Computed values

AuLiS₂ (110) surface (C2/m, monoclinic), thickness t = 12.6 Å
functional: HSEsol
ionization energy: 5.93 eV

Ca2HgBr6 (C2/m)
functional: HSE06+D3(BJ)
remark: doubtful: it includes the strain energy of another functional's geometry
formation energy: -1.87 eV per atom

MoNb₃W₄ (110) surface (P4mm, tetragonal), thickness t = 9.0 Å
functional: HSEsol
work function: 4.75 eV

Al₃LaSc₂ (110) surface (P4/mmm, tetragonal), thickness t = 9.8 Å
functional: PBEsol
computed band gap: 0.00 eV

Al₂As₇Ga₆Sb (Pmm2, orthorhombic), neutral V_{As} (site 2 of 4), 32-atom simulation cell, with respect to the elemental phases
functional: LAK
remark: doubtful: it includes the strain energy of another functional's geometry
formation energy: 3.85 eV

CoFe₂NSn (P4/mmm, tetragonal), neutral N_{Sn}, 30-site supercell
functional: PBEsol+DMFT
largest lasting moment of a d shell in the paramagnet: 1.246 μB
largest instantaneous moment of a d shell: 2.163 μB

Ag₈GaZn₂ (C2/m, monoclinic)
functional: r2SCAN
density of states within about 0.4 eV of the Fermi level: 0.262 states/eV per atom

AlB₂N₂P (100) surface (I4̄m2, tetragonal), thickness t = 8.9 Å
functional: HSE06
computed band gap: 1.47 eV

Mg₂N₄SrW (Pmn2₁, orthorhombic), neutral V_{Mg}, 32-site supercell
functional: r2SCAN+D3(BJ)
net spin moment of the cell: 2 μB
largest spin moment on one atom: 0.333 μB

NiSSe (001) surface (P2₁3, cubic), thickness t = 5.7 Å
functional: PBEsol+DMFT
largest lasting moment of a d shell in the paramagnet: 0.800 μB
largest instantaneous moment of a d shell: 1.138 μB
mass enhancement of the quasiparticles: 3.563

Sr2Pd4PSb3 (P-4m2), Sn substituting for Sb (4-fold site), 1 in 12
functional: HSE06
remark: doubtful: it includes the strain energy of another functional's geometry
substitution energy: 0.24 eV

PSi (P3̄m1, trigonal)
functional: HSE06+D3(BJ)
computed widest gap near the Fermi level: 1.044 eV
computed gap between filled and empty levels: 1.044 eV
experimental value: PSi (Cmc21): band gap 1.71 eV

Br₂PdSe₆ (P1̄, triclinic), neutral V_{Se} (site 3 of 3), 27-atom simulation cell, with respect to the elemental phases
functional: MACE-MPA-0+D3(BJ) (machine-learned potential)
formation energy: 0.77 eV

heazlewoodite-type Ni₃Se₂ (0001) surface, thickness t = 19.0 Å
functional: PBEsol
surface energy: 1.41 J/m²

AsRhZr (Pnma, orthorhombic)
functional: r2SCAN
computed band gap: 0.00 eV

SrPd2InSi (P4/nmm)
functional: PBEsol
elastic constant C33: 132.3 GPa
elastic constant C44: 37.33 GPa
Poisson's ratio (Hill average): 0.354

Nb₆SSe₃ (Amm2, orthorhombic)
functional: MACE-MPA-0 (machine-learned potential)
remark: doubtful: it includes the strain energy of another functional's geometry
formation energy: -0.67 eV per atom

Cu₄Pd (C2/m, monoclinic), Au_{Pd}, substituted fraction x = 1/6
functional: r2SCAN
substitution energy: 0.27 eV

CoMnRuV (110) surface (F4̄3m, cubic), thickness t = 6.2 Å
functional: LDA
remark: doubtful
density of states within about 0.2 eV of the Fermi level: 1.140 states/eV per atom
spin polarisation near the Fermi level: 6.03 %
largest spin moment on one atom: 3.735 μB

NbO₈TiW₂ (Cmmm, orthorhombic)
functional: PBEsol
formation energy: -2.41 eV per atom

AuPt₆Sn (P4/mmm, tetragonal), Ga_{Au}, substituted fraction x = 1/4
functional: r2SCAN+SOC
substitution energy: -1.90 eV

Mg2TiO4 (Pbam), neutral Ti vacancy, 28-atom cell
functional: r2SCAN+D3(BJ)
net spin moment of the cell: 4 μB
largest spin moment on one atom: 0.728 μB

AgLaO (100) surface (P4/nmm, tetragonal), thickness t = 8.0 Å
functional: HSE06
electron affinity: 2.34 eV

Cu₂Ga₂STe₃ (C2, monoclinic)
functional: HSE06
computed widest gap near the Fermi level: 1.437 eV
computed gap between filled and empty levels: 1.437 eV

FLaO₃Se (010) surface (P2₁/m, monoclinic), thickness t = 14.7 Å
functional: r2SCAN
remark: doubtful: the cells may differ in a second way, such as a distortion that only some of them made, so their differences needn't come from the stated change
surface energy: 0.40 J/m²

Mo₂NbSe₆, 2D sheet
functional: r2SCAN+D3(BJ)
ionization energy: 5.62 eV

Ruddlesden–Popper O₁₀Sr₄Ti₃, Br_{O} (site 1 of 4), with 10% bromine
functional: r2SCAN
mean distance from the doped site to its 2 nearest neighbours: 2.583 Å
change in volume per atom: 23.79 %

FeNi₈Pt₂ (C2/m, monoclinic)
functional: r2SCAN
density of states within about 0.4 eV of the Fermi level: 0.899 states/eV per atom
spin polarisation near the Fermi level: -64.91 %
largest spin moment on one atom: 3.202 μB

Mg2Cd3Se5 (I-4m2), As substituting for Se (site 1 of 3), 1 in 25
functional: r2SCAN
substitution energy: 2.46 eV

Sr2AlNbO6 (Fm-3m), Ca substituting for Nb, 1 in 4
functional: r2SCAN
lattice constant a: 7.882 Å
mean distance from the doped site to its 6 nearest neighbours: 2.172 Å
change in volume per atom: 3.633 %

AgCaTe₃Y (Cmcm, orthorhombic)
functional: r2SCAN
formation energy: -1.35 eV per atom

AgBr₄ClPb₂ (C2/m, monoclinic)
functional: MACE-MPA-0+D3(BJ) (machine-learned potential)
lowest optical phonon at the zone centre (negative if imaginary): 27.12 cm⁻¹